{"compound": "SnS", "space_group": "P21/m", "method": "DFT-LDA", "electron band mass [m₀]": 0.23, "measured": "SnS (Pnma): electron mass = 0.45 m_e (density-of-states, approximate)"}
{"compound": "Cs2InI5", "space_group": "P4/mmm", "method": "PBEsol+D3(BJ)", "electron band mass [m₀]": 0.43}
{"compound": "C7H7FO4", "space_group": "P-1", "method": "rVV10", "electron band mass [m₀]": 3.92}
{"compound": "Al2B6N5P3", "space_group": "P3m1", "method": "r²SCAN", "remark": "doubtful", "electron band mass [m₀]": 0.66}
{"compound": "ordered Ba0.2Sr0.8O", "space_group": "C2/m", "method": "GGA-PBEsol", "remark": "doubtful", "electron band mass [m₀]": 0.51}
{"compound": "2H-Si", "system": "+0.75% shear strain between [11-20] and [0001]", "method": "DFT-LDA", "remark": "doubtful", "electron band mass [m₀]": 0.27, "measured": "unstrained Si (Fd-3m): electron mass = 0.26 mₑ (a conductivity mass)"}
{"compound": "UCdO4", "space_group": "R-3m", "system": "+4.5% biaxial strain in the (0001) plane", "method": "DFT-LDA", "remark": "doubtful", "electron band mass [m₀]": 4.40}
{"compound": "potassium lithium niobium sulfide (KLiNb2S6)", "space_group": "R3", "system": "+3% biaxial strain in the (10-10) plane", "method": "r²SCAN", "electron band mass [m₀]": 1.23}
{"compound": "gallium oxide (Ga2O3)", "space_group": "Pnma", "system": "+0.75% uniaxial strain along [100]", "method": "r2SCAN+D3(BJ)", "electron band mass [m₀]": 0.27, "measured": "unstrained Ga2O3 (β, C2/m): electron mass = 0.28 m_e (single crystal, approximate)"}
{"compound": "tungsten bronze K2LaNb5O15", "system": "-3.6% biaxial strain in the (001) plane, other dimensions held", "method": "BEEF-vdW", "electron band mass [m₀]": 0.72}
{"compound": "C2H6Se6", "space_group": "P21/c", "system": "-0.5% uniaxial strain along [010]", "method": "r2SCAN+D3(BJ)", "electron band mass [m₀]": 1.43}
{"compound": "C4H5NO3", "space_group": "P212121", "system": "at 3 GPa", "method": "rVV10", "remark": "doubtful", "electron band mass [m₀]": 5.28}
{"compound": "CdClI", "space_group": "P21/m", "method": "rev-vdW-DF2", "electron band mass [m₀]": 0.29}
{"compound": "barium calcium manganese oxide (BaCaMnO4)", "space_group": "I4mm", "system": "+1% uniaxial strain along [001]", "method": "r²SCAN", "remark": "doubtful", "electron band mass [m₀]": 0.41}
{"compound": "magnesium lutetium bismuth oxide (Mg2LuBiO6)", "space_group": "R3", "method": "WC", "electron band mass [m₀]": 0.41}
{"compound": "C10H8BrN3O2", "space_group": "P21/m", "system": "-2% biaxial strain in the (001) plane", "method": "HSE06+D3(BJ)", "remark": "doubtful", "electron band mass [m₀]": 7.15}
{"compound": "double perovskite Ba2YSbO6", "space_group": "Fm-3m", "system": "+6.75% shear strain between [110] and [001]", "method": "r²SCAN", "electron band mass [m₀]": 0.43}
{"compound": "gallium sulfide (Ga2S3)", "space_group": "Cm", "system": "+1.6% uniaxial strain along [001], other dimensions held", "method": "r²SCAN", "electron band mass [m₀]": 0.35}
{"compound": "SbAl7P2As6", "space_group": "Pm", "method": "HLE17", "electron band mass [m₀]": 0.39}
{"compound": "Ca2HgO2I2", "space_group": "C2/m", "system": "on the lattice of Ca2HgO2Br2", "method": "MGGAC", "electron band mass [m₀]": 0.58}
{"compound": "Ca2AgCuS2F2", "space_group": "P-4m2", "system": "on the lattice of Sr2AgCuS2F2", "method": "r²SCAN", "electron band mass [m₀]": 0.33}
{"compound": "pyrochlore In2Si2O7", "method": "SCAN+rVV10", "electron band mass [m₀]": 0.30}
{"compound": "thallium lithium mercury telluride (TlLiHgTe2)", "space_group": "I-4m2", "method": "DFT-LDA", "electron band mass [m₀]": 0.42}
{"compound": "LiGa3As2Se2", "space_group": "P-4m2", "method": "HSE", "electron band mass [m₀]": 0.12}
{"compound": "cesium vanadium oxide (Cs3VO4)", "space_group": "Imm2", "system": "on the lattice of Cs3TaO4", "method": "LDA+U", "electron band mass [m₀]": 0.60}
{"compound": "SeO2", "space_group": "P212121", "system": "+2.4% shear strain between [100] and [001]", "method": "MGGAC", "electron band mass [m₀]": 1.41}
{"compound": "cesium copper phosphide (CsCu2P)", "space_group": "I41/amd", "system": "at 2 GPa", "method": "GLLB-SC", "electron band mass [m₀]": 0.50}
{"compound": "tetragonal CaTiO3", "space_group": "I4/mcm", "method": "AM05", "remark": "doubtful", "electron band mass [m₀]": 0.75}
{"compound": "C5N4", "space_group": "R3c", "method": "PBEsol+D3(BJ)", "remark": "doubtful", "electron band mass [m₀]": 2.93}
{"compound": "CClN", "space_group": "I4mm", "system": "at 4.5 GPa", "method": "DFT-LDA", "electron band mass [m₀]": 1.13}
{"compound": "ScO2", "space_group": "C2/m", "system": "+1.2% biaxial strain in the (001) plane", "method": "GGA-PBEsol", "electron band mass [m₀]": 1.61}
{"compound": "C6Al2Cl10N2S4", "space_group": "P-1", "method": "r2SCAN+D3(BJ)", "remark": "doubtful", "electron band mass [m₀]": 2.13}